Calculated properties

DFT-PBEsol gives Ga<sub>3</sub>AlN<sub>4</sub> [P3m1] (+0.8% axial strain in the [0001] direction) a CBM effective mass of 0.20 mₑ. PBE+D3(BJ) predicts that Ca3La3Sn2 [Pmmm] has a mean density of states in a window of roughly ±0.2 eV centred on E<sub>F</sub> of 0.998 states/eV per atom. DFT-PBEsol predicts that SiSn [Cm] has a volume of 26.8 Å³/atom. In the lab, La3In (Pm-3m) shows a volume of 32.88 Å³/atom (diffraction). r²SCAN+D3(BJ) predicts that L12 La3In [Pm-3m] has a volume of 31.9 Å³/atom. DFT-PBEsol gives W<sub>5</sub>Te<sub>8</sub> [P-3m1] (remark: doubtful: it includes the strain energy of another functional's geometry) an enthalpy of formation of 0.38 eV per atom. DFT-r2SCAN predicts that K6Si2O7 [P21/c] (+3% biaxial strain in the (100) plane) has a longest O–X distance (X = first-shell neighbor) of 1.692 Å and an ε<sub>zz</sub> (z normal to the (100) plane) of -2.427 %. DFT (LDA) predicts that Cs<sub>2</sub>ZnS<sub>2</sub> [Ibam] has a volume of 29.4 Å³/atom. LDA (VWN) predicts that HfTiSi<sub>2</sub> [Cmmm] has a mean density of states in a window of roughly ±0.2 eV centred on E<sub>F</sub> of 0.541 states/eV per atom. Measurements on unstrained Ba2Pd7Hg3O14 (C2/m) find a volume of 13.79 Å³/atom (diffraction). PET-OMAD-S (machine-learned potential) predicts that Ba<sub>2</sub>Pd<sub>7</sub>Hg<sub>3</sub>O<sub>14</sub> [C2/m] (-1.2% axial strain in the [001] direction) has a volume of 13.8 Å³/atom. DFT (LDA) gives TiMoS<sub>3</sub>Se [P3m1] (-0.5% axial strain in the [11-20] direction) a volume of 18.0 Å³/atom. PET-OMAD-S (machine-learned potential) gives ZnSiN<sub>2</sub> [P3m1] (-0.5% axial strain in the [0001] direction) a lowest q = 0 optical phonon frequency ν<sub>opt</sub> (minus sign if imaginary) of 181.1 1/cm. WC gives BaSrLaRuO<sub>6</sub> [R3] a maximum local spin moment of 1.982 Bohr magnetons. PET-MAD-S 1.6 (machine-learned potential) gives NiAl<sub>3</sub> [I4/mmm] a volume of 13.7 Å³/atom. DFT-PBEsol predicts that NaAsF<sub>4</sub> [Cmcm] has an enthalpy of formation of -2.32 eV per atom. Measurements on unstrained ZrO2 (P42/nmc) find a volume of 11.16 Å³/atom (diffraction). r²SCAN+SOC predicts that tetragonal ZrO<sub>2</sub> (biaxial ε<sub>∥</sub> = -3%, (001) plane) has a volume of 10.8 Å³/atom. DFT-PBEsol predicts that AlGe<sub>2</sub>TaO<sub>6</sub> [Fm-3m] (pressurized to 6 GPa) has a volume of 10.9 Å³/atom. DFT-PBEsol gives Sc<sub>2</sub>GaP<sub>3</sub> [P-6m2] a mean density of states in a window of roughly ±0.2 eV centred on E<sub>F</sub> of 0.239 states/eV per atom. DFT-PBE gives Pt<sub>3</sub>PdSi<sub>4</sub> [Pm] (biaxial ε<sub>∥</sub> = +3.6%, (100) plane) a calculated band gap E<sub>g</sub> of 0.00 eV. PET-OMat-S+D3(BJ) (machine-learned potential) predicts that Mg<sub>2</sub>Cl<sub>3</sub>Br [P3m1] has a polycrystalline shear modulus in the Voigt-Reuss-Hill approximation of 14.42 GPa, a Hill-averaged Young's modulus of 36.63 GPa, an elastic stiffness constant C<sub>11</sub> of 72.48 GPa, an elastic stiffness constant C<sub>12</sub> of 22.84 GPa, an elastic stiffness constant C<sub>13</sub> of 10.76 GPa and an elastic stiffness constant C<sub>33</sub> of 30.56 GPa. DFT-PBE gives CsCu<sub>2</sub>I<sub>3</sub> [Cmcm] ((010) in-plane biaxial strain of +2.25%, no out-of-plane cell relaxation) a CBM effective mass of 0.27 mₑ. PET-MAD-S 1.6 (machine-learned potential) gives RbSrInP<sub>2</sub> [P-4m2] a volume of 37.4 Å³/atom. vdW-DF-cx gives MgZn<sub>2</sub>O<sub>3</sub> [P3m1] ((0001) in-plane biaxial strain of +1.5%, no out-of-plane cell relaxation) a strain energy E<sub>s</sub> of 4.632 meV per atom and an average in-plane normal stress (+ tensile, − compressive) of 4.052 GPa. LDA (VWN) gives Hf<sub>2</sub>TiNb<sub>2</sub>N<sub>5</sub> [Immm] ((010) in-plane biaxial strain of +2.25%, no out-of-plane cell relaxation) a mean density of states in a window of roughly ±0.2 eV centred on E<sub>F</sub> of 0.445 states/eV per atom. PET-MAD-S 1.6 (machine-learned potential) predicts that PbZnSSe [R3m] has a lowest q = 0 optical phonon frequency ν<sub>opt</sub> (minus sign if imaginary) of 31.60 1/cm. Experimentally, GaAs0.6P0.4 (alloy, F-43m) has a band gap of 1.91 eV (300 K). HSEsol predicts that Ga<sub>5</sub>P<sub>2</sub>As<sub>3</sub> [R3m] has a calculated band gap E<sub>g</sub> of 1.74 eV. DFT-r2SCAN predicts that Be<sub>3</sub>ZnS<sub>3</sub>Se [R3m] has a calculated lowest direct bandgap of 3.307 eV. DFT-PBE gives SnPb<sub>3</sub> [P-4m2] (lattice fixed to that of GePb<sub>3</sub>) a mean density of states in a window of roughly ±0.2 eV centred on E<sub>F</sub> of 0.220 states/eV per atom. r²SCAN+SOC gives CSi<sub>7</sub> [Pm] a mean density of states in a window of roughly ±0.2 eV centred on E<sub>F</sub> of 0.052 states/eV per atom. DFT (LDA) gives Y<sub>2</sub>Ga<sub>2</sub>AlInN<sub>6</sub> [P1] (+1.5% axial strain in the [001] direction) an a of 5.209 Å, a cell parameter along the b axis of 5.913 Å, a c-axis lattice parameter of 6.023 Å, a density of 5.630 g/cm^3, a ⟨d<sub>NN</sub>⟩ of 1.977 Å and a distance from yttrium to the closest atom in its first coordination shell of 2.214 Å. MACE-MPA-0 (machine-learned potential) gives Sr<sub>2</sub>TiTaO<sub>6</sub> [P4/mmm] a volume of 12.9 Å³/atom. SevenNet-l3i5 (machine-learned potential) gives WMo<sub>3</sub>N<sub>2</sub> [C2/m] (biaxial ε<sub>∥</sub> = +1%, (010) plane) a volume of 12.3 Å³/atom. DFT-PBEsol predicts that LiBiO<sub>3</sub> [R-3] has a density of 7.042 g/cm^3, a ⟨d<sub>NN</sub>⟩ of 2.098 Å, an a of 5.467 Å and a shortest interatomic distance involving Bi of 2.098 Å.